strontium lead scandium oxide SrPbSc4O8 in Amm2, no. 38 by DFT (PBE) => cell volume per atom 13.1 A^3/atom
titanium niobium nitride Ti5NbN6 in P-3m1, no. 164 by MACE-MPA-0 (machine-learned potential) => cell volume per atom 9.7 A^3/atom
Li2CaSiO4 in I-42m, no. 121, under 2.5 GPa pressure by PET-MAD-S 1.6 (machine-learned potential) => cell volume per atom 9.9 A^3/atom [measured: Li2CaSiO4 (I-42m) at ambient pressure: volume 10.33 Å³/atom (diffraction)]
PtNiAl3 in P3m1 by DFT (PBEsol) => cell volume per atom 14.8 A^3/atom
CoPd in P-6m2 by SevenNet-0 (machine-learned potential) => cell volume per atom 13.5 A^3/atom
cadmium chloride CdCl2 in R-3m, no. 166 by DFT-LDA => cell volume per atom 23.4 A^3/atom [measured: volume 24.94 Å³/atom (diffraction)]
hafnium zirconium nitride Hf5ZrN6 in C2/m, no. 12 by r2SCAN meta-GGA => cell volume per atom 11.6 A^3/atom
lithium gallium selenide LiGaSe2 in P-4m2, no. 115, Pm ordering, 67% unlike pairs by SevenNet-l3i5 (machine-learned potential) => cell volume per atom 23.8 A^3/atom [measured: LiGaSe2 (Pna21): volume 22.98 Å³/atom (diffraction)]
Tl2Ga2SbBi3 in Pm, no. 6, ε_biax = -1.2% in the (001) plane by DFT (PBEsol) => cell volume per atom 27.5 A^3/atom
TiSi3O8 in P3m1, no. 156, +2.4% [1-100] uniaxial strain by rigid-ion Morse (force field) => cell volume per atom 18.6 A^3/atom
cubic NaTaO3 in Pm-3m, no. 221 by PET-MAD-S 1.6 (machine-learned potential) => cell volume per atom 12.3 A^3/atom [measured: volume 12.15 Å³/atom (diffraction)]
hafnium vanadium nitride Hf4VN3 in P6_3/mmc, no. 194 by DFT (PBEsol) => cell volume per atom 13.2 A^3/atom
ordered CdTe0.5Se0.5 in P-4m2, no. 115, ε_biax = -3% in the (001) plane by bond-order (force field) => cell volume per atom 29.8 A^3/atom
hafnium tungsten carbide HfWC2 in R-3m, no. 166, ε_biax = -1.2% in the (11-20) plane by r2SCAN meta-GGA => cell volume per atom 11.1 A^3/atom
indium gallium phosphide In2GaP3 in I-4m2, no. 119 by r2SCAN meta-GGA => cell volume per atom 23.8 A^3/atom
Co-Fe compound CoFe in C2/m, no. 12, +4.5% [010] uniaxial strain by EAM (force field) => cell volume per atom 11.5 A^3/atom [measured: unstrained CoFe (Pm-3m): volume 11.66 Å³/atom (diffraction)]